Simulation summary

formula, space group, system, experiment, functional, remark, volume [Å³/atom]
ZrTiGe, I4/mmm, -, -, PET-OMat-S (machine-learned potential), -, 18.2
Mg6Pd2Al, P-3m1, -, -, PET-MAD-S 1.6 (machine-learned potential), -, 17.9
ScGa2AlN4, P-4m2, -2% biaxial strain in the (110) plane, -, optB88-vdW, -, 11.9
Rb2TeO3, P321, -1.5% biaxial strain in the (0001) plane, unstrained Rb2TeO3 (C2/m): volume 22.73 Å³/atom (diffraction), r²SCAN, -, 22.5
HfZr4, Immm, +2% biaxial strain in the (010) plane, -, HSE, -, 23.7
Au2NiSn, P4/mmm, -, -, MS-B86bl, -, 16.5
SnGeSeTe, P21/m, +2% uniaxial strain along [010], -, DFT-LDA, -, 26.6
Sr2AuSb, P4/mmm, -, -, PET-OMat-S (machine-learned potential), -, 31.2
V2ReCuAs2, Imma, -, -, r²SCAN, -, 14.5
SiSSe, Ima2, +2% biaxial strain in the (010) plane, -, PBEsol+D3, doubtful: it relaxed to a cell whose proportions differ from the given one's by over 8%, 24.9
Sc4PAs3, Cmmm, -3% uniaxial strain along [010], -, PET-OMat-S (machine-learned potential), -, 19.8
ilmenite-type ZnGeO3, R-3, +2.4% biaxial strain in the (0001) plane, -, GGA-PBEsol, -, 10.2
Sr2OTe, P4/nmm, -, -, SCAN, -, 27.3
CdSn3Se4, P4/mmm, -, -, HSE, -, 26.2
Co4NiPtGa6, I4/mmm, at 15 GPa, -, r2SCAN+SOC, -, 11.4
Ag3Ga, Pm-3m, -, -, optPBE-vdW, -, 17.8
Ta5Mo, Cmmm, -, -, MACE-MPA-0 (machine-learned potential), -, 17.7
Y3LuGa4, Cm, -, -, SG4, -, 22.8
Ba2AuSb, R-3m, -, -, r²SCAN, -, 35.3
fcc Ir, Fm-3m, -0.8% biaxial strain in the (111) plane, unstrained Ir (Fm-3m): volume 14.15 Å³/atom (diffraction), r²SCAN, -, 14.1
Ba2LuWO6, C2/m, -, -, MS-B86bl, -, 14.7
SrH2CdO2Cl2, P3m1, -, -, TPSS, -, 17.1
SrRuPb2O6, R-3, -, -, SevenNet-l3i5 (machine-learned potential), -, 15.5
Nb2W4Mo3, P-3m1, -, -, PET-OMAD-S (machine-learned potential), -, 15.9
Na5CuO4, C2/m, -, -, GGA-PBEsol, -, 13.8
TiNbB4, Pmmm, 1 + 1 superlattice, -, HSE, -, 8.8
SrMgCdN2, I4mm, -, -, SCAN+rVV10, -, 17.2
LiCu2BiS4, I-42m, +1.5% biaxial strain in the (001) plane, -, r2SCAN+SOC, -, 21.1
Al4NP2As, R3m, -, -, AM05, -, 18.4
MgCdPd3Si, R3m, -0.8% uniaxial strain along [1-100], -, r²SCAN, -, 16.1
Sr2SCl2, R-3m, -, -, rVV10, -, 29.7
PbBi2SnO6, R3, -, -, GGA-PBEsol, -, 15.7